Crystal & Space group & Case & Method & Volume per atom [Å³ per atom] & measured \\
\hline
ZrSiC$_2$ & R3m & - & PET-OMAD-S (machine-learned potential) & 13 & - \\
LuAlSi$_2$O$_7$ & C2/c & - & r²SCAN & 11 & - \\
delta-WN & P-6m2 & +0.8% uniaxial strain along [1-100] & SevenNet-0 (machine-learned potential) & 10 & unstrained WN (P-6m2): volume 10.23 Å³/atom (diffraction) \\
RbNaCO$_3$ & P3m1 & uniaxially strained by -0.5% along [0001] & PBEsol & 16 & - \\
Mo$_4$S$_3$Se$_2$Te$_3$ & P3m1 & - & PBE+D3(BJ) & 20 & - \\
InP (indium monophosphide) & P6$_3$/mmc & - & PBE & 22 & InP (F-43m): volume 25.03 Å³/atom (diffraction) \\
Sr$_2$PdO$_3$ & Immm & - & PBEsol & 15 & volume 15.05 Å³/atom (diffraction) \\
Ga$_3$V$_3$As$_8$ & P-6 & - & PBEsol & 23 & - \\